C<sub>5</sub>H<sub>5</sub>BO<sub>4</sub> in #14, (001) plane strained biaxially by +2.4%, remaining dimensions unchanged | HSE06+D3(BJ) | theoretical energy gap 3.79 eV
vanadium palladium telluride (VPd<sub>5</sub>Te) in #123 | HSE06 | largest local spin magnetic moment μ<sub>spin</sub> 1.942 μB
BaZnS<sub>2</sub>O<sub>8</sub> in #147 | r2SCAN | formation energy per atom -2.05 eV atom⁻¹
BaSrAu<sub>3</sub> intermetallic in #38, at 4 gigapascals | MACE-MPA-0 (machine-learned potential) | mean atomic volume 27.6 Å3/atom
strontium ruthenium sulfide (SrRu<sub>2</sub>S<sub>6</sub>) in #162 | r2SCAN | formation energy per atom -0.65 eV atom⁻¹
beryllium mercury zinc sulfide (Be<sub>3</sub>HgZn<sub>3</sub>S<sub>7</sub>) in #160 | r2SCAN | electron effective mass 0.39 m_0
antimony sulfide in #11 | r2SCANh | optical absorption threshold at 10 per micron 1.926 eV | R(589 nm) 45.85 % | refractive index at a wavelength of 589 nm 5.015 | absorption index k at 589 nm 0.929 | refractive index at a wavelength of 193 nm 1.352 | absorption index k at 193 nm 2.050 [expt.: Sb2S3 (amorphous): refractive index 2.943 (at 800 nm, ellipsometry)]
EuAgAl<sub>3</sub> intermetallic in #107 | PBEsol+U | net spin moment 1.42 Bohr magnetons per atom
SrAg<sub>2</sub>GeS<sub>4</sub> in #31, +3% equibiaxial strain in (100) | SCAN | electron effective mass 0.23 m_0
M-YTaO4 in C2/c | r2SCAN | crystal density 7.513 g/cm3 | ⟨d<sub>NN</sub>⟩ 1.965 Å | unit-cell edge length a 6.997 Å | cell parameter along the b axis 10.97 Å | c-axis lattice parameter 5.067 Å | angle between the a and c axes of the conventional cell 130.6 deg [expt.: b = 10.922 Å (powder X-ray diffraction, on the paper's own axes); YTaO4 (phase not stated): density 7.5 g/cm³ (Nb-activated phosphor)]
NiAgCu<sub>2</sub> intermetallic in #10, (100) plane strained biaxially by +2%, remaining dimensions unchanged | r2SCAN | D(E) averaged from about 0.2 eV below to about 0.2 eV above E<sub>F</sub> 0.493 states/eV per atom | avg. Fermi velocity v<sub>F</sub> 5.210 10⁵ m/s | E<sub>strained</sub> − E<sub>unstrained</sub> 10.22 meV/atom | mean in-plane stress σ<sub>∥</sub> (positive = tensile) 6.316 GPa
PbFI, sheet | GW (G₀W₀@r2SCAN) | theoretical minimum direct energy gap 4.505 eV
Zn7HgSe7Te in P3m1 | PBEsol | theoretical energy gap 0.16 eV
FePd in R-3m | rMS-RPBEl | net spin moment 1.68 Bohr magnetons per atom [expt.: Fe0.5Pd0.5 (alloy, Fm-3m): saturation moment per atom 1.604 μB]
Cu<sub>2</sub>CdGeSe<sub>2</sub>Te<sub>2</sub> in #5, -2.4% equibiaxial strain in (010) | PBEsol | mean atomic volume 24.8 Å3/atom
calcium silver germanide (CaAg<sub>6</sub>Ge<sub>2</sub>) in #123, +2% equibiaxial strain in (001) | LDA | D(E) averaged from about 0.2 eV below to about 0.2 eV above E<sub>F</sub> 0.282 states/eV per atom
lithium manganese oxide (Li<sub>7</sub>Mn<sub>5</sub>O<sub>12</sub>) in #10, -1% equibiaxial strain in (100) | HSE06 | net spin moment 0.50 Bohr magnetons per atom
CV<sub>2</sub> in #164, -1.2% axial strain in the [0001] direction | r2SCAN | mean atomic volume 10.7 Å3/atom [expt.: unstrained CV2 (Pbcn): volume 10.99 Å³/atom (diffraction)]
MgLi2SiS4 in I-42m, on the lattice of MgLi2SiSe4 | r2SCAN | theoretical minimum direct energy gap 3.416 eV
InB6N4As3 in Imm2 | PBEsol | D(E) averaged from about 0.4 eV below to about 0.4 eV above E<sub>F</sub> 0.093 states/eV per atom
YSb<sub>2</sub>O<sub>4</sub>Cl in #123 | PBEsol | hole effective mass m<sub>h</sub>* harmonically averaged over directions 0.720 m_0 | Voigt–Reuss–Hill shear modulus 47.02 GPa | polycrystalline Young's modulus (Hill) 119.4 GPa | C<sub>11</sub> 196.3 GPa | C<sub>12</sub> 107.2 GPa
Mn2N in Pnnm, -1% biaxial strain in the (001) plane | WC | D(E) averaged from about 0.2 eV below to about 0.2 eV above E<sub>F</sub> 0.676 states/eV per atom | spin polarisation near the Fermi level -10.95 % | largest local spin magnetic moment μ<sub>spin</sub> 2.144 μB [expt.: unstrained Mn2N (orthorhombic, Pbcn): ordered moment 1.6 μB (for Mn, 120 K)]
barium calcium hafnium sulfide (Ba<sub>3</sub>CaHf<sub>2</sub>S<sub>8</sub>) in #164 | M05-2X | theoretical minimum direct energy gap 5.497 eV
magnesium gallate in #64 | r2SCAN | electron effective mass 0.31 m_0
Ba2IrAu in R3m, -2.4% biaxial strain in the (0001) plane | r2SCAN (remark: doubtful) | E<sub>strained</sub> − E<sub>unstrained</sub> 14.85 meV/atom
Pt<sub>12</sub>Ag<sub>3</sub>Sn intermetallic in #123, lattice parameters set to Ni<sub>12</sub>Ag<sub>3</sub>Sn values | PBEsol | theoretical energy gap 0.00 eV
HfMnGaC in P-6m2 | TM | D(E) averaged from about 0.2 eV below to about 0.2 eV above E<sub>F</sub> 0.468 states/eV per atom | spin polarisation near the Fermi level -25.03 % | largest local spin magnetic moment μ<sub>spin</sub> 1.541 μB
SnH<sub>2</sub>F<sub>2</sub> in #15, at 1 gigapascals | rev-vdW-DF2 | electron effective mass 0.90 m_0
In<sub>2</sub>AlN<sub>2</sub>As in #156 | r2SCAN | formation energy per atom -0.28 eV atom⁻¹
manganese germanide (Mn<sub>5</sub>Ge) in #155 | optB88-vdW (remark: not the ground state; doubtful) | formation energy per atom 0.05 eV atom⁻¹
sodium orthotantalate in #121 | PBEsol | electron effective mass 0.60 m_0
strontium calcium oxide (SrCaO<sub>2</sub>) in #164 | DSH | theoretical energy gap 6.26 eV